Calculated properties

compound & space group & case & theory & result & observed \\
\hline
Bi2NbO4(AsO4) & I-4 & - & r2SCAN+rVV10 & mass per unit volume 7.64 g/cc; energy above the lowest-energy combination of other phases 4 meV per atom; cohesive energy per atom 5.07 eV atom⁻¹ & - \\
orthorhombic InSeI & Pnma & - & HSE06+D3 & average volume per atom 32.8 Å3/atom & InSeI (I41/a): volume = 36.45 Å³/atom (diffraction) \\
orthorhombic NaOsO₂Cl₂ & Amm2 & - & r2SCAN, from the optical spectrum & plasma frequency of the Drude term 4.42 eV & - \\
monoclinic CaGeP₂S₆ & Pc & - & r2SCAN+rVV10 & maximum electromechanical coupling coefficient k_t² 5.4 %; highest longitudinal piezoelectric charge constant 12.0 pC/N; piezoelectric coefficient e33 along the direction of its maximum 0.70 C m⁻²; maximum e31,f 0.36 C m⁻²; maximum longitudinal piezoelectric voltage coefficient 95.6 mV m/N; max. harvester FoM e31,f²/ε 1.1 GPa & - \\
orthorhombic ordered Ga₀.₈Al₀.₂N & Imm2 & - & HSE06 & theoretical smallest valence-to-conduction band separation at the same k-point 3.40 eV; mass per unit volume 5.59 g/cc; energy above the lowest-energy combination of other phases 14 meV per atom & Ga0.8Al0.2N (alloy, P63mc): optical gap = 3.88 eV (film, 298 K, n-type, on sapphire, transmission cut-off near 320 nm, optical transmission) \\
hexagonal CaNb₂B₆ & P6/mmm & - & r2SCAN & formation energy from the elements -0.66 eV atom⁻¹ & - \\
Pd2SbI2 & R3m & - & PBE & mass per unit volume 6.85 g/cc; energy above the lowest-energy combination of other phases 23 meV per atom; cohesive energy per atom 2.89 eV atom⁻¹; density of states at the Fermi level 0.52 per eV per atom & - \\
monoclinic NaAsTe₂ & Pc & - & r2SCAN+rVV10 & average volume per atom 30.1 Å3/atom & - \\
cubic Nb₆SiTe & Pm3̄ & - & r2SCAN & average volume per atom 17.4 Å3/atom & - \\
BaMgBiAs & Imm2 & - & r2SCAN+rVV10 & magnetic moment per atom 0.00 μ_B/atom & - \\
cubic Li₂PtSn & F4̄3m & wavelength: 633, thickness: 10 & PBE, for the best-conducting or the mean polarisation & lowest plasmon energy for the most conductive or the average polarisation 12.46 eV & - \\
monoclinic Li₂NiFeO₄ & P2/m & - & r2SCAN+U & formation energy from the elements -1.69 eV atom⁻¹ & - \\
tetragonal Y₂NiSb₄ & P4̄m2 & - & r2SCAN+rVV10 & magnetic moment per atom 0.00 μ_B/atom & - \\
cubic KTlSe & P2₁3 & - & r2SCAN & mass per unit volume 4.95 g/cc; cohesive energy per atom 2.66 eV atom⁻¹ & - \\
tetragonal ScTaN₂ & I4₁/amd & - & r2SCAN & magnetic moment per atom 0.00 μ_B/atom & - \\
orthorhombic BaTaNbO₆ & Pmc2₁ & - & PBEsol & full-QHA αV/3 at room temperature (PBEsol) 7.9 ×10⁻⁶ K⁻¹; degree of compensation of positive thermal expansion by NTE modes at room temperature, calculated with PBEsol 0.0 %; mean αK_T from 300 to 1000 K (PBEsol) 2.94 MPa/K & - \\
tetragonal Mg₅Ga₂Sn & P4/mmm & - & r2SCAN & hyperbolic bandwidth 0.00 eV; CIELAB chroma 2; lightness L* 89; a* (CIE 1976 L*a*b*) 1; b* component in CIE L*a*b* color space -1; minimum ħω_p over polarizations 7.34 eV & - \\
orthorhombic LaTiNbO₆ & Pna2₁ & - & LDA & formation energy from the elements -3.47 eV atom⁻¹ & - \\
orthorhombic LiHf₂N₃ & Cmcm & - & r2SCAN & average electron effective mass 0.40 mₑ & - \\
Zn(SCN)2 & Fdd2 & - & DD-r2SCANH with spin-orbit coupling & theoretical E_gap 7.69 eV & - \\
tetragonal ErNb₄C₅ & I4/m & - & anisotropic Eliashberg theory in r2SCAN & anisotropic Eliashberg Tc (r2SCAN) 12.6 K & - \\
orthorhombic ScAlGe & Cmcm & - & r2SCAN & average volume per atom 17.9 Å3/atom & - \\
KNaMg2F6 & Amm2 & - & r2SCAN & mass per unit volume 3.07 g/cc; energy above the lowest-energy combination of other phases 26 meV per atom; cohesive energy per atom 4.58 eV atom⁻¹ & - \\
hexagonal CsCuTe & P6₃/mmc & - & r2SCAN+rVV10, averaged at 300 K & mean hole effective mass mh* 0.43 mₑ & - \\
hexagonal Li₄Pd₂HF & P6̄m2 & - & r2SCAN & resistivity ρ at 300 K 5.3 μΩ·cm & - \\
Na2Ta2O5 & P42/mmc & - & r2SCAN, for the best-conducting or the mean polarisation & lowest plasmon energy for the most conductive or the average polarisation 2.20 eV & - \\
BiInO4 & Cmmm & - & r2SCAN & magnetic moment per atom 0.00 μ_B/atom & - \\
orthorhombic Rb₃LuGe₃O₉ & C222₁ & - & r2SCAN & theoretical E_gap 3.70 eV & - \\
cubic CsCdBr₃ & - & - & r2SCAN & magnetic moment per atom 0.00 μ_B/atom & - \\
BaGaSn & P63mc & - & r2SCAN & smallest principal plasma frequency 2.66 eV; maximum plasma frequency over all directions 3.85 eV; RMS Fermi velocity vF,rms 5.32 10⁵ m/s; ρλ figure of merit 27.9 10⁻¹⁶ Ω m²; product of bulk resistivity and mean free path along the most favourable axis 17.6 10⁻¹⁶ Ω m²; ρλ figure of merit along the least favorable axis 39.2 10⁻¹⁶ Ω m² & - \\
orthorhombic PtO₂ & Pnma & temperature: 300 & r2SCAN & four-phonon contribution to the total scattering rate of heat-carrying phonons at room temperature (BTE, r2SCAN) 3 %; mean free path above which phonons carry half of the heat at room temperature (Boltzmann transport, r²SCAN) 278.6 nm & - \\
cubic La₃PbH & Pm3̄m & - & r2SCAN & maximum local moment m_max 0.15 μB; saturation magnetisation μ_0M_s 0.15 T; absolute spin polarisation at the Fermi level 51 % & - \\